Calculated properties

formula, symmetry, case, functional, remark, result, experiment
trigonal Al3B2InN6, "P3m1, #156", -, PET-MAD-S 1.6 (machine-learned potential), without LO-TO splitting, highest zone-center phonon 1188 cm⁻¹, -
tetragonal BaTiO3, P4mm, +1.5% biaxial strain in the (100) plane, revPBE, -, electron effective mass 0.64 electron masses, unstrained BaTiO3 (P4mm): electron mass 6.5 m_e
orthorhombic O3TiZn, "Imma, #74", -, CHGNet 0.3.0 (machine-learned potential), without LO-TO splitting, highest zone-center phonon 737 cm⁻¹, -
wurtzite CdTe, P63mc, -, PBEsol, -, volume 34.2 Å³ per atom, CdTe (F-43m): volume 34.01 Å³/atom (diffraction)
CdScS2Cl, P2/m, -, LDA, -, electron effective mass 0.26 electron masses, -
trigonal AlInN3Sc, "P3m1, #156", biaxially strained by -2.25% in the (10-10) plane, LDA, -, electron effective mass 0.52 electron masses, -
trigonal Te, P3121, -, PBEsol+D3(BJ), -, volume 31.2 Å³ per atom, volume 33.94 Å³/atom (diffraction)
hexagonal GaI3O9, "P63, #173", -, PBEsol, -, formation energy -0.73 eV per atom, -